Calculated properties

PtPd2NiGe2 (P-4m2)
functional: HSE06
electronic density of states near the Fermi level (within about 0.2 eV): 0.144 states/eV per atom

ordered Ta0.5Nb0.5V2 (F-43m, No. 216)
functional: vdW-DF3-opt2
remark: doubtful: the average over energy may be far from the value at the Fermi level itself, and can even change the other way
electronic density of states near the Fermi level (within about 0.2 eV): 1.498 states/eV per atom

HfSnZr (I4mm, No. 107)
functional: optB88-vdW
electronic density of states near the Fermi level (within about 0.2 eV): 0.609 states/eV per atom
mean Fermi velocity ⟨vF⟩: 2.925 10⁵ m/s

scheelite-type LuO4V (I41/a, No. 88), (110) biaxial strain, ε = -2.4%
functional: MS2
computed bandgap: 2.71 eV
experiment: unstrained LuO4V (I41/amd): band gap 3.76 eV (optical absorption)